Computed values

Task: estimate the DFT (r2SCAN) result for Sn5Ge10Pb (P3m1).
Answer: unit-cell parameter a 4.259 Å, c 28.19 Å, volumetric mass density 5.727 g/cm³, ⟨dNN⟩ 2.563 Å, shortest Ge–neighbor distance in the first coordination shell 2.442 Å and distance from Ge to its farthest first-shell neighbor 2.754 Å

Q: What does DFT (r2SCAN) give for ScIn2SiS2 (C2/c) (at 2 GPa)?
A: The unit-cell parameter a is 6.654 Å, the b-axis lattice constant is 12.72 Å, the c is 6.473 Å, the volumetric mass density is 4.764 g/cm³, the ⟨dNN⟩ is 2.644 Å and the shortest In–neighbor distance in the first coordination shell is 2.701 Å.

Task: estimate the DFT (r2SCAN) result for trigonal LaAu2CdGa2 (P-3m1, No. 164) (-1.5% uniaxial strain parallel to [0001]).
Answer: unit-cell parameter a 4.489 Å, c 7.207 Å, volumetric mass density 10.36 g/cm³, ⟨dNN⟩ 2.771 Å, shortest La–neighbor distance in the first coordination shell 3.270 Å and distance from La to its farthest first-shell neighbor 3.604 Å

Q: What does DFT (r2SCAN) give for orthorhombic Sn3Ge4Si3 (Imm2, No. 44)?
A: The unit-cell parameter a is 4.152 Å, the b-axis lattice constant is 4.153 Å, the c is 29.44 Å, the volumetric mass density is 4.782 g/cm³ and the ⟨dNN⟩ is 2.527 Å.

Task: estimate the hybrid DFT (HSE06) result for orthorhombic Ag2GeS3 (Cmc21, No. 36) (+0.8% equibiaxial strain in (100)).
Answer: unit-cell parameter a 11.83 Å, b-axis lattice constant 7.113 Å, c 6.491 Å, volumetric mass density 4.675 g/cm³, ⟨dNN⟩ 2.314 Å and shortest Ge–neighbor distance in the first coordination shell 2.171 Å
In experiments on Ag2GeS3 (Cmc21), a = 11.79, b = 7.075, c = 6.342 Å (powder XRD refinement, on the paper's own axes). In experiments on unstrained Ag2GeS3 (orthorhombic, Cmc21), the density is 4.828 g/cm³ (calculated from lattice parameters, X-ray).

Q: What does DFT (PBEsol) give for orthorhombic KUCuSe3 (Cmcm, No. 63)?
A: The unit-cell parameter a is 4.014 Å, the b-axis lattice constant is 14.50 Å, the c is 10.47 Å, the volumetric mass density is 6.295 g/cm³ and the ⟨dNN⟩ is 2.630 Å.
In the lab, it shows a = 4.112, b = 14.437, c = 10.675 Å (single crystal, 296 K, single-crystal X-ray diffraction, on the paper's own axes).

Q: What does HSE06+D3 give for monoclinic C5FeO5 (C2/c, No. 15)?
A: The unit-cell parameter a is 11.73 Å, the b-axis lattice constant is 6.744 Å, the c is 9.305 Å, the volumetric mass density is 1.860 g/cm³, the ⟨dNN⟩ is 1.202 Å and the angle β between the conventional lattice vectors a and c is 108.1 degrees.
In experiments on C5FeO5 (C2/c), a = 11.71, b = 6.8, c = 9.28 Å (X-ray diffraction, on the paper's own axes).

Task: estimate the HSE06+D3 result for triclinic C22H24S2 (P-1, No. 2) (at a pressure of 3 GPa).
Answer: unit-cell parameter a 4.195 Å, b-axis lattice constant 7.565 Å, c 12.08 Å, volumetric mass density 1.537 g/cm³, ⟨dNN⟩ 1.163 Å and shortest S–neighbor distance in the first coordination shell 1.714 Å

Q: What does DFT (r2SCAN) give for orthorhombic Li12As2BiP (Imm2, No. 44) (-2.4% uniaxial strain parallel to [010])?
A: The unit-cell parameter a is 4.421 Å, the b-axis lattice constant is 15.40 Å, the c is 7.671 Å, the volumetric mass density is 3.009 g/cm³, the ⟨dNN⟩ is 2.519 Å and the shortest Bi–neighbor distance in the first coordination shell is 2.650 Å.

Q: What does DFT (r2SCAN) give for Sr2NiWO6 (I4/m) (-1% uniaxial strain along [001])?
A: The unit-cell parameter a is 5.573 Å, the c is 7.880 Å, the volumetric mass density is 6.972 g/cm³, the ⟨dNN⟩ is 2.070 Å, the shortest O–neighbor distance in the first coordination shell is 1.917 Å and the distance from O to its farthest first-shell neighbor is 2.049 Å.
As measured, Sr2NiWO6 (tetragonal double perovskite, I4/m) has a density of 6.97 g/cm³ (powder, nanostructure, 292 K, X-ray density, nanocrystalline, 49 nm crystallites, XRD Rietveld refinement). As measured, unstrained Sr2NiWO6 (I4/m) has a = 5.564, c = 7.902 Å (292 K, powder XRD).

Task: estimate the DFT (r2SCAN) result for rhombohedral Pd3Te8 (R-3, No. 148) (+0.8% uniaxial strain parallel to [0001]).
Answer: unit-cell parameter a 9.471 Å, c 10.89 Å, volumetric mass density 7.889 g/cm³, ⟨dNN⟩ 2.690 Å, shortest Te–neighbor distance in the first coordination shell 2.674 Å and distance from Te to its farthest first-shell neighbor 3.204 Å

Q: What does DFT (PBEsol) give for FeCoPtNi5 (Pmm2)?
A: The unit-cell parameter a is 3.543 Å, the b-axis lattice constant is 3.570 Å, the c is 7.055 Å, the volumetric mass density is 11.23 g/cm³ and the ⟨dNN⟩ is 2.465 Å.

Q: What does DFT (PBEsol) give for tetragonal CaIr2In2 (I4/mmm, No. 139) (Fmmm input geometry)?
A: The unit-cell parameter a is 4.383 Å, the c is 11.05 Å, the volumetric mass density is 10.23 g/cm³, the ⟨dNN⟩ is 2.702 Å and the closest interatomic contact involving iridium is 2.403 Å.

Q: What does r2SCAN+D3(BJ) give for monoclinic Mo2ReS4Se2 (Cm, No. 8) (at a pressure of 4 GPa)?
A: The unit-cell parameter a is 12.10 Å, the b-axis lattice constant is 3.174 Å, the c is 9.441 Å, the volumetric mass density is 7.026 g/cm³, the ⟨dNN⟩ is 2.404 Å and the shortest Mo–neighbor distance in the first coordination shell is 2.369 Å.

Task: estimate the r2SCAN+rVV10 result for SnHfMoS6 (P3m1) (at 6 GPa).
Answer: unit-cell parameter a 3.457 Å, c 16.36 Å, volumetric mass density 5.741 g/cm³, ⟨dNN⟩ 2.480 Å, shortest Hf–neighbor distance in the first coordination shell 2.492 Å and distance from Hf to its farthest first-shell neighbor 2.494 Å

Q: What does HSE06+D3 give for triclinic C8H9BrN2O3 (P-1, No. 2)?
A: The unit-cell parameter a is 7.770 Å, the b-axis lattice constant is 8.335 Å, the c is 9.360 Å, the volumetric mass density is 1.760 g/cm³ and the ⟨dNN⟩ is 1.152 Å.
In experiments on C8H9BrN2O3 (P-1), a = 7.768, b = 8.497, c = 9.342 Å (298 K, on the paper's own axes).